When W2Ca3N6 (#139) is calculated with r²SCAN, the atomic volume is 13.5 Å³/atom.

In the lab, Ca11Si4O18S (I-4m2) shows a volume of 14.18 Å³/atom (diffraction). We ran r²SCAN on Ca11Si4O18S (#139) and found that its atomic volume is 14.1 Å³/atom.

Experiment gives Pb2UTeO8 (P21/c) a volume of 14.77 Å³/atom (296 K, diffraction). When Pb2UTeO8 (P21/c) is calculated with r²SCAN, the atomic volume is 14.9 Å³/atom.

When CuGeON (#26) is calculated with r²SCAN, the atomic volume is 13.2 Å³/atom.

We ran r²SCAN on Mg2OSe (#59) and found that its atomic volume is 15.1 Å³/atom.

When Cd4SeS3 (#160) is calculated with r2SCAN+rVV10, the atomic volume is 25.8 Å³/atom.

When Al2Ca4Si2O11 (#5) is calculated with r²SCAN, the atomic volume is 10.8 Å³/atom.

In the lab, MgV2O6 (C2/m) shows a volume of 11.28 Å³/atom (diffraction). We ran r²SCAN on MgV2O6 (C2/m) and found that its atomic volume is 12.9 Å³/atom.

When CrMnCuS4 (#74) is calculated with r²SCAN, the atomic volume is 17.0 Å³/atom.

We ran r²SCAN on Sn2BeMgP4 (#82) and found that its atomic volume is 22.3 Å³/atom.

Experimentally, MgSiO3 (Pbca) has a volume of 10.43 Å³/atom (diffraction). We ran r²SCAN on MgSiO3 post-perovskite and found that its atomic volume is 8.1 Å³/atom.

When Ni2CuO4 (#227) is calculated with r2SCAN+U, the atomic volume is 9.7 Å³/atom.

When La5Ge2C2 (Pbam) is measured, the volume is 27.27 Å³/atom (diffraction). When La5Ge2C2 (#55) is calculated with r²SCAN, the atomic volume is 25.7 Å³/atom.

When CuLiO (I4/mmm) is measured, the volume is 11.50 Å³/atom (diffraction). We ran r²SCAN on CuLiO (#139) and found that its atomic volume is 11.2 Å³/atom.

We ran r2SCAN+U+rVV10 on SnMoO2 (P2/c) and found that its atomic volume is 15.0 Å³/atom.

We ran r²SCAN on SrGeO4H2 (#122) and found that its atomic volume is 11.3 Å³/atom.

Experimentally, As2Se3 (P21/c) has a volume of 25.93 Å³/atom (diffraction). When As2Se3 (#164) is calculated with r2SCAN+rVV10, the atomic volume is 23.4 Å³/atom.

When V2BaF12 (#5) is calculated with r2SCAN+rVV10, the atomic volume is 14.0 Å³/atom.

We ran r²SCAN on CdSO4·H2O (P21/c) and found that its atomic volume is 10.9 Å³/atom.

Measurements on YSnF7 (P21) find a volume of 14.43 Å³/atom (293 K, diffraction). We ran r²SCAN on YSnF7 (P21) and found that its atomic volume is 14.9 Å³/atom.

In the lab, KFe(SO4)2·H2O (P21/m) shows a volume of 11.94 Å³/atom (diffraction). We ran r2SCAN+U on krausite (KFe(SO4)2·H2O) and found that its atomic volume is 12.1 Å³/atom.

We ran r²SCAN on SnIr4Sc3 (#166) and found that its atomic volume is 16.6 Å³/atom.

When Ba6SrZrB6O18 (#148) is calculated with r²SCAN, the atomic volume is 14.6 Å³/atom.

When LiSiON (#29) is calculated with r²SCAN, the atomic volume is 9.8 Å³/atom.

When MoYbO4Cl (#2) is calculated with r²SCAN, the atomic volume is 16.9 Å³/atom.

Experimentally, Ta4CaO11 (P6322) has a volume of 12.81 Å³/atom (diffraction). When calciotantite (Ta4CaO11) is calculated with r²SCAN, the atomic volume is 12.9 Å³/atom.

When Ba7CaIr2O12 (R32) is calculated with r²SCAN, the atomic volume is 16.9 Å³/atom.

We ran r2SCAN+rVV10 on As2Se2S (#160) and found that its atomic volume is 22.1 Å³/atom.

We ran r2SCAN+rVV10 on Al2GaTe3 (#12) and found that its atomic volume is 31.1 Å³/atom.

When In2SiS3 (#2) is calculated with r2SCAN+rVV10, the atomic volume is 25.1 Å³/atom.

When Ta2Te (#129) is calculated with r2SCAN+rVV10, the atomic volume is 21.5 Å³/atom.

We ran r2SCAN+rVV10 on Ag3PF8 (#21) and found that its atomic volume is 14.9 Å³/atom.